First-principles data

At the a learned potential, at 300 K with vibrations, on a structure that the potential relaxed and DFT didn't level, spinel ZnIn2O4 (#227) shows a vibrationally corrected equilibrium volume at 300 K (machine learning interatomic potential) of 12.62 Å³ per atom.
According to a learned potential, at 300 K with vibrations, on a structure that the potential relaxed and DFT didn't, ZrGeO4 (I41/a) has a vibrationally corrected equilibrium volume at 300 K (machine learning interatomic potential) of 10.38 Å³ per atom. Experiment gives it a volume of 10.41 Å³/atom (diffraction).